{"compound": "monoclinic Ca2Mg3Pd2", "space_group": "C2/m, monoclinic", "system": "ε_biax = +1% in the (001) plane", "method": "HSE06", "calculated E_g [eV]": 0.00}
{"compound": "theta-TaN", "expt.": "TaN (ε, hexagonal B35): band gap 0 eV (a metal, no gap)", "method": "TPSS", "calculated E_g [eV]": 0.00}
{"compound": "orthorhombic LaAuSe2", "space_group": "Pnnm, orthorhombic", "system": "ε_biax = -3% in the (010) plane", "method": "PBEsol", "calculated E_g [eV]": 1.17}
{"compound": "MgO2", "space_group": "Immm", "expt.": "MgO2 (Pa-3): optical gap 4.41 eV (nanostructure, UV-Vis absorption)", "method": "HSE06", "calculated E_g [eV]": 4.05}